At the vdW-DF2 level, Fe3C-type Pd3Si shows a ΔE_f of -0.4 eV/atom. As measured, Pd3Si (Pnma) has a formation enthalpy of -252.3 kJ/mol.
According to HSE, the lanthanum boride LaB6 (Pm-3m) has a ΔE_f of -0.6 eV/atom. In experiments on LaB6 (Pm-3m), the formation enthalpy is -400 kJ/mol (cubic hexaboride).
According to PBE+D3, L21 Co2FeSi has a ΔE_f of -0.4 eV/atom. Experimentally, Co2FeSi (Fm-3m) has a formation enthalpy of -0.398 eV/atom (powder, 298 K, high-temperature direct synthesis calorimetry).
At the BLYP level, the calcium gallium oxide CaGa2O4 (Pna21) shows a ΔE_f of -2.3 eV/atom.